First-principles data

With r2SCAN, we obtain for tetragonal Ca₅Ag₃ (space group I4/mcm) a total magnetic moment per atom of 0.00 μ_B/atom.
With HSE06, we obtain for orthorhombic CsGdSiS₄ (space group P2₁2₁2₁) a theoretical minimum direct band gap of 3.96 eV and a theoretical band-gap energy (incl. SOC) of 3.72 eV.
Calculations on face-centered cubic Hf with r2SCAN yield a density ρ of 13.21 g cm⁻³, an atomization energy per atom of 6.28 eV/atom and a density of states at the Fermi energy of 1.344 per eV per atom. Experimentally, Hf (P63/mmc) has a cohesive energy of 6.35 eV per atom (0 K). Experimentally, Hf (alpha, hcp, P63/mmc) has a density of 13.09 g/cm³.
With HSE06, we obtain for orthorhombic GaNb₃O₉ (space group Pmc2₁) a theoretical minimum direct band gap of 4.07 eV and a theoretical band-gap energy (incl. SOC) of 4.05 eV.
With r2SCAN, we obtain for cubic Co₂FeAl (space group Fm3̄m) a total magnetic moment per atom of 1.25 μ_B/atom. As measured, it has a saturation moment per atom of 1.323 μB (L2_1 Heusler, partly disordered, SQUID magnetometry).
With a search for surface states (r2SCAN), we obtain for Ba3P6O6N8 (space group P-3) (remark: may differ on a face or cut of like energy) a theoretical extent of unoccupied surface states into the band gap of 1.47 eV, a theoretical in-gap extent of occupied surface states above the bulk VBM of 0.00 eV and a theoretical combined extension of occupied and unoccupied surface states into the gap of 1.47 eV.
Calculations on orthorhombic NaBi₃O₄Br₂ (space group Cmcm) with HSE06 yield a theoretical minimum direct band gap of 3.48 eV and a theoretical band-gap energy (incl. SOC) of 3.03 eV.
Calculations on triclinic Ca₁₃Rh₂ (space group P1̄) with r2SCAN+rVV10 yield an average volume per atom of 37.5 Å^3/atom.
Calculations on a B-on-As substitution in monoclinic BeGeAsP (space group Cc) with the study of a defect (r2SCAN, against HSE06's band edges) yield an energy of formation of the defect with the Fermi energy at the gap centre, in the growth limit that favours it of 2.50 eV.
Calculations on the (112̄0) face of trigonal Ca₂Au₆Sb (space group P3̄) with r2SCAN yield a surface energy γ of 0.68 J/m2.
With a photodiode's simulation (drift-diffusion, with HSE06's gap and AMSET on r2SCAN's bands), we obtain for triclinic MgMo₃S₄ (space group P1̄) (wavelength: 365, thickness: 1000, diameter: 30, bias: 2, gap: HSE06, bands: semilocal) a photodiode f_3dB of 4.22 GHz, a photodiode quantum efficiency (QE) at 365 nm of 100 %, an efficiency-bandwidth product of 4.22 GHz and a photocurrent density at saturation of 503.5 A/cm².
Calculations on Cu2CdSiTeSe3 (space group Cm) with r2SCAN+rVV10 yield a total magnetic moment per atom of 0.00 μ_B/atom.
Calculations on Hf3C2N (space group P-3m1) with r2SCAN yield a theoretical energy band gap of 0.00 eV.
Calculations on a Co interstitial in pyrochlore Sc₂Si₂O₇ with the study of a defect (r2SCAN, against HSE06's band edges) yield an energy of formation of the defect with the Fermi energy at the gap centre, in the growth limit that favours it of 4.47 eV and an interstitial formation energy at mid-gap (elemental reference) of 4.47 eV.
Calculations on tetragonal Tb₂NiBi₄ (space group P4̄m2) with r2SCAN+rVV10 yield an average volume per atom of 26.6 Å^3/atom.
With r2SCAN, we obtain for hexagonal Sc₁₀Ga₃Te₃ (space group P6̄2m) an average volume per atom of 21.7 Å^3/atom.
With r2SCAN+U with 3 eV on Ti, we obtain for the (0001) face of pyrophanite (MnTiO₃) (on: anion, u: Ti 3.0) an E_ads(H) on an anion of 0.56 eV.
With r2SCAN+rVV10, we obtain for tetragonal In₂BiP (space group I4̄2d) a formation energy of -0.16 eV/atom.
With r2SCAN, we obtain for tetragonal Ag₂BeGeSe₄ (space group I4̄) a total magnetic moment per atom of 0.00 μ_B/atom.
With r2SCAN, we obtain for the (131) face of orthorhombic Ti₃SbN (space group Cmcm) a surface energy γ of 1.39 J/m2.
With r2SCAN, we obtain for the (21-31) surface of In3GaO6 (space group R-3) a surface energy γ of 1.26 J/m2.
With HSE06 with spin-orbit coupling, we obtain for tetragonal Zn₄TeSe₃ (space group I4̄2m) a theoretical energy band gap of 2.10 eV.
Calculations on the (110) face of monoclinic RuSi₁₅B₈P₈ (space group C2) with r2SCAN (remark: may be polar) yield a surface energy γ of 1.72 J/m2.
With r2SCAN, we obtain for the (101̄1) face of hexagonal BaCuGa (space group P6̄m2) a non-dissociative NH₃ adsorption energy with the r2SCAN functional of -0.58 eV.
With r2SCAN, we obtain for the (112̄1) face of hexagonal SrPd₃In₂ (space group P6/mmm) a surface energy γ of 1.02 J/m2.
Calculations on the (210) face of orthorhombic SmRhBi (space group Pnma) with r2SCAN+rVV10 yield a vacuum work function of 3.71 eV.
With the study of a defect (r2SCAN, against HSE06's band edges), we obtain for a Rh-on-vanadium substitution in orthorhombic Mg₃V₂O₈ (space group Cmce) an energy of formation of the defect with the Fermi energy at the gap centre, in the growth limit that favours it of 2.73 eV.
Calculations on triclinic La₄RuSi₅O₁₈ (space group P1) with r2SCAN yield an average volume per atom of 14.2 Å^3/atom.
With r2SCAN+rVV10, we obtain for tetragonal Sr₅Ga₂Bi (space group I4/mcm) a K0 of 29 GPa.
With r2SCAN+rVV10, we obtain for C14 HfAl₂ (space group P6₃/mmc) a modulus of rigidity of 103 GPa and an elastic modulus of 244 GPa.
With r2SCAN, we obtain for triclinic Y₂₄Al₇MoO₄₈ (space group P1) a K0 of 150 GPa.
Calculations on the (110) face of tetragonal ZnNiGeO₄ (space group P4₁22) with r2SCAN+U yield a surface energy γ of 1.31 J/m2.